Computed values

Calculations on ordered AgGaSe0.5S1.5 in C2 with DFT-HSE06 yield a theoretical band gap of 2.03 eV.

Calculations on Zn8Be7AuS16 in P1 with DFT-HSE06 yield a theoretical band gap of 0.78 eV.

With DFT-HSE06, we obtain for BaGa2As2 in P21/c a theoretical band gap of 1.68 eV.

With G0W0 with spin-orbit coupling, we obtain for ordered ZnSe0.2S0.8 in I-4 a theoretical band gap of 3.39 eV.

Calculations on Ba2BiNbO6 in R-3 with DFT-HSE06 yield a theoretical band gap of 3.11 eV. When Ba2BiNbO6 (double perovskite, R-3) is measured, the band gap is 2.8 eV (film, 300 K, UV-vis-NIR absorption).

Calculations on In32As32F in R3m (spin-unpolarized) with DFT-r2SCAN yield a theoretical band gap of 0.00 eV.

Calculations on Cu4Sn7S16 in R3m with DFT-HSE06 yield a theoretical band gap of 0.99 eV. When Cu4Sn7S16 (trigonal, R-3m) is measured, the band gap is 0.8 eV.

Calculations on ZnGaPbBi3 in Imm2 with r²SCAN+rVV10 yield a theoretical band gap of 0.00 eV.